C32H30O8S2 (P-1): theory against experiment

Volume. Calculations give 9.492 Å³/atom with rVV10, 9.35 Å³/atom with r²SCAN+rVV10 and 9.265 Å³/atom with PET-OMAD-S+D3(BJ) (machine-learned potential). Measurements give 9.78 Å³/atom (100 K, diffraction).